CsAsO2 in P3121 by LDA → lowest optical phonon frequency at Γ (imaginary shown as negative) -68.61 cm-1
Pt12FeNi2 in I4/m by SevenNet-0 (machine-learned potential) (remark: without LO-TO splitting) → highest-frequency Γ mode without LO–TO splitting 162 cm-1
Cd2 Se2 Te1 Zn1 in I-4m2 by PBEsol → C33 65.35 GPa, C44 23.52 GPa, Hill-averaged Poisson ratio 0.348, polycrystalline longitudinal elastic wave velocity v_l 3.625 km s⁻¹, transverse acoustic velocity v_T in polycrystalline form 1.750 km s⁻¹, Debye temperature derived from elastic moduli 192.9 K
Hf1 O8 Ti3 in Immm, +0.8% axial strain in the [100] direction by PET-MAD-S 1.6 (machine-learned potential) → mean atomic volume 11.0 Å³/atom
Ag2CdZn3Ga2S8 in P1, at 6 GPa by SevenNet-l3i5+D3(BJ) (machine-learned potential) → mean atomic volume 19.6 Å³/atom
PtNO2F6 in Cmmm, at 4 GPa by TM → net magnetic moment μ 0.10 μB per atom
Hf2 Se10 Sn3 in C2/m, (001) plane strained biaxially by -1.5% by rev-vdW-DF2 → mean atomic volume 25.4 Å³/atom
Ag2 Co2 Cu1 Ni1 in C2/m by PBEsol → mean atomic volume 12.7 Å³/atom
Li1 Rh1 Se2 in P-3m1 by r2SCAN → formation energy per atom -0.88 eV/atom
hexagonal HgO by QSGW → calculated bandgap 2.77 eV [experimental value: HgO (Pnma): band gap 1.9 eV (powder)]
Al1 Cr1 F6 in R-3 by HSE06 → calculated bandgap 5.60 eV
L12 TiNi3 in Pm-3m by HSE12s (remark: doubtful: it includes the strain energy of another functional's geometry) → relative energy vs. the P63/mmc polymorph 20.80 meV per atom
O4 Ru1 in I-42m by HSE06+D3 → a 4.531 Å, cell length c 8.135 Å, ρ 3.282 g/cm^3, mean nearest-neighbour distance 1.670 Å [experimental value: O4 Ru1 (orthorhombic): density 3.29 g/cm³ (294 K)]
Hf5 Mo2 in I4/mmm, lattice fixed to that of Ti5Mo2 by HISS → density of states within about 0.2 eV of the Fermi energy 0.879 states/eV per atom
C1 S14 in R-3m, P = 6 GPa by LDA → m_e* 0.40 m_0
InGa6P5As2 in R3m by PBEsol → formation energy per atom -0.32 eV/atom